Calculated properties

[r2SCAN meta-GGA] SbGa3N3As (Cm): E_form = 0.05 eV per atom
[DFT (PBEsol)] FrScSe2 (R-3m, No. 166): E_form = -1.55 eV per atom
[HSE06 hybrid DFT] LiIn2SbS2 (I-4m2, No. 119) (remark: doubtful: it includes the strain energy of another functional's geometry): E_form = -0.69 eV per atom
[rev-vdW-DF2] Al4AsSbBi2 (P2/m, No. 10) (remark: doubtful: it includes the strain energy of another functional's geometry): E_form = 0.03 eV per atom
[HSE06 hybrid DFT] CuAuTe2 (P3m1, No. 156): E_form = 0.02 eV per atom
[WC] HfAgCu (I4mm, No. 107): E_form = -0.05 eV per atom
[vdW-DF] CaNb2O6 (C2/m, No. 12): E_form = -3.12 eV per atom; vs lab value: CaNb2O6 (Pbcn): formation enthalpy = -2664 kJ/mol (powder, 298.15 K)
[SCAN+rVV10] SrFI (P4/nmm, No. 129): E_form = -3.28 eV per atom
[HSE06 hybrid DFT] Rh2In3 (P-3m1, No. 164): E_form = -0.54 eV per atom
[r2SCAN meta-GGA] Mg2NiCu (Fm-3m): E_form = -0.06 eV per atom
[optB88-vdW] Sn2Se (P6_3/mmc, No. 194): E_form = -0.15 eV per atom
[MACE-MPA-0 (machine-learned potential)] Zr3AuZn2 (P4/mmm): E_form = -0.34 eV per atom
[BLYP] TiAuIn2 (P4/mmm, No. 123): E_form = -0.09 eV per atom
[HSE06 hybrid DFT] Ag2O3 (Fdd2, No. 43) (remark: doubtful: it includes the strain energy of another functional's geometry): E_form = 0.28 eV per atom; vs lab value: formation enthalpy = 33.9 kJ/mol (298 K)
[rev-vdW-DF2] o-MAX TiMo2AlC2 (remark: doubtful: it includes the strain energy of another functional's geometry): E_form = -0.53 eV per atom
[r2SCAN meta-GGA] La2Al2SeS3 (Pm): E_form = -1.63 eV per atom
[HSE06 hybrid DFT] Nb5Cr (P4/mmm, No. 123): E_form = 0.20 eV per atom
[BLYP] TaIr2Cu (I4/mmm, No. 139): E_form = -0.48 eV per atom
[rVV10] TiSnTaSe6 (P3m1): E_form = -0.66 eV per atom
[r2SCAN meta-GGA] Fr2Na6Te3Se (Fmm2, No. 42): E_form = -1.08 eV per atom
[r²SCAN+SOC] SrYPt2Ga2 (P-3m1): E_form = -1.04 eV per atom
[DFT-LDA] NaLiSe (R-3m, No. 166): E_form = -1.06 eV per atom
[r2SCAN meta-GGA] CsAgSiF6 (P312): E_form = -2.92 eV per atom
[r2SCAN meta-GGA] MgCu2SiS4 (I-42m): E_form = -0.87 eV per atom